Computed values

## Lu7YInAl7O24 (P-1)
PBE0 results
E_f: -3.30 eV/atom

## V₂O₅ (C2/m, No. 12)
DD-RSH-CAM results
theoretical band-gap energy: 5.00 eV
observed: V2O5 (phase not stated): optical gap 2.2 eV (undoped)

## La₂Hf₂O₇ pyrochlore
r2SCAN results
mass per unit volume: 7.93 g/cm³
energy relative to the most stable decomposition products: -70 meV per atom
cohesive energy of the solid: 7.53 eV/atom
observed: density 7.84 g/cm³ (pyrochlore)

## Y2Zr5O13 (R3)
HSE06 results
theoretical band-gap energy: 5.49 eV

## PbY₈In₇O₂₄ (P-1, No. 2), (1-11) slab
r2SCAN results
surface energy σ: 1.23 J m⁻²

## TiV2MoO10 (P21)
G0W0 with the Bethe-Salpeter equation (from r²SCAN) results
remark: estimated for the indirect exciton, with the direct one at 2.85 eV
theoretical G0W0+BSE optical gap: 2.72 eV

## PdRhTe₄ (P2₁/c, No. 14), slab: large
r2SCAN results
r2SCAN-calculated adsorption energy E_ads for OH: 0.53 eV
r2SCAN-calculated adsorption energy E_ads for OOH: 3.74 eV
ΔE_ad(OH) − ΔE_ad(OOH) from DFT with r²SCAN: -3.21 eV

## MgAl₄As₄Te (Cmc2₁, No. 36)
r²SCAN+rVV10 results
E_f: -0.64 eV/atom

## Li₂Mo₃Se₄ (P-1, No. 2)
HSE06 results
theoretical band-gap energy: 1.93 eV

## ordered Mg₀.₂Cd₀.₈Te (I-4m2, No. 119)
HSE06 results
theoretical band-gap energy: 1.85 eV

## ordered Cs₀.₂₅Rb₀.₇₅ (P6₃/mmc, No. 194)
r2SCAN results
E_f: 0.00 eV/atom

## NdTaO4 (I41/a)
r2SCAN results
E_f: -3.49 eV/atom

## Ag₂Zn₃SiO₆ (P31m, No. 157), (2-1-11) slab
r2SCAN results
remark: may be polar
surface energy σ: 0.85 J m⁻²

## ordered WGe₀.₂₅Si₁.₇₅ (P4mm, No. 99), dilute P impurity
r2SCAN results
ΔH_sol(P): -0.30 eV
solution energy of P at the solubility limit: 0.53 eV
P-induced volume change per dopant atom: -2.7 Å^3
heat of solution at saturation minus that from the element: 0.83 eV

## SrBi2O4 (I4/mmm)
r²SCAN+rVV10 results
mass per unit volume: 7.76 g/cm³
energy relative to the most stable decomposition products: 73 meV per atom
cohesive energy of the solid: 4.46 eV/atom
observed: SrBi2O4 (C2/m): density 7.392 g/cm³ (from XRD lattice parameters)

## KDyO2 (R-3m)
HSE06 results
remark: 4f levels left out
theoretical minimum direct energy gap: 5.60 eV

## TaMnRu2 (Fm-3m), (100) surface
r2SCAN results
surface energy σ: 2.93 J m⁻²

## Fe2B3 (P63/mmc)
r2SCAN results
remark: the magnetic order is undecided
total magnetic moment per atom: 0.00 μB per atom

## Y₃BiO₆ (R-3, No. 148)
r2SCAN results
E_f: -3.17 eV/atom

## LiFeO2 (C2/m)
HSE06 results
theoretical minimum direct energy gap: 3.23 eV
mass per unit volume: 4.28 g/cm³
energy relative to the most stable decomposition products: 49 meV per atom
observed: LiFeO2 (cubic, Fm-3m): density 4.368 g/cm³ (single crystal)

## Ca₃Cd₂Ga₉ (Immm, No. 71), point defect Hᵢ
r2SCAN results
E_b of one added H atom: -0.38 eV
effective volume of one added hydrogen atom: 3.5 Å^3
M_tot(host cell + one H atom) − M_tot(host cell): 0.00 μ_B

## NiAs-type MgSe
r2SCAN results
mass per unit volume: 4.17 g/cm³
energy relative to the most stable decomposition products: 24 meV per atom
cohesive energy of the solid: 3.57 eV/atom
observed: MgSe (phase not stated): cohesive energy 662 kJ/mol (heats of formation); MgSe (rock salt, Fm-3m): density 4.2 g/cm³

## LiLa7Ta7IO32 (P1), (010) surface
r2SCAN results
remark: may be polar
surface energy σ: 1.21 J m⁻²

## Ga8BiAs7 (F-43m)
HSE06 results
total magnetic moment per atom: 0.00 μB per atom

## alpha-BiAsO₄
PBEsol results
V/N: 13.4 A^3/atom
observed: volume 13.35 Å³/atom (diffraction)

## NaLi₂VSi₄O₁₂ (P2₁, No. 4)
r2SCAN results
elongation of the Wulff shape: 1.11

## TlLaCu₆Al₈O₂₄ (Pm-3, No. 200), (210) slab
r2SCAN results
remark: may be polar
surface energy σ: 1.64 J m⁻²

## BaHf₆Ta₂Sb₄S₂₄ (P-1, No. 2)
r2SCAN results
Wulff shape flatness: 2.48
surface area fraction of the dominant form on the equilibrium crystal shape: 58 %
Wulff-shape surface energy Σγ_hkl A_hkl/ΣA_hkl: 0.16 J m⁻²

## defect chalcopyrite ZnAl₂Te₄
r²SCAN+rVV10 results
rigidity modulus: 23 GPa
Young's modulus: 56 GPa

## HfSn3 (P42/mnm)
PBEsol results
V/N: 26.9 A^3/atom

## Na₂Cu(SO₄)₂ (C2/m, No. 12)
r²SCAN+U+rVV10 results
mass per unit volume: 3.05 g/cm³
energy relative to the most stable decomposition products: 18 meV per atom

## CsAcTa2O7 (P4/mmm)
r2SCAN results
mass per unit volume: 7.84 g/cm³
energy relative to the most stable decomposition products: -6 meV per atom
cohesive energy of the solid: 6.87 eV/atom